First-principles data

tetragonal GaZn2Lu3 (P4/mmm, No. 123) / HSEsol / calculated band gap: 0.0 eV
tetragonal In2ZnSe4 (P-42m, No. 111), +2% (001) biaxial strain / HISS / calculated direct band gap: 2.168 eV / strain-induced change in total energy: 3.900 meV atom⁻¹ / mean in-plane stress (negative in compression): 1.115 GPa [experimental value: unstrained In2ZnSe4 (alloy, I-42m): smallest direct gap 1.82 eV]
tetragonal SnCdNaRbS4 (I-4, No. 82) / PBEsol / me*: 0.28 m_0
tetragonal HgBaF4 (P4/mmm, No. 123) / BLYP / elastic tensor component C44: -1.82 GPa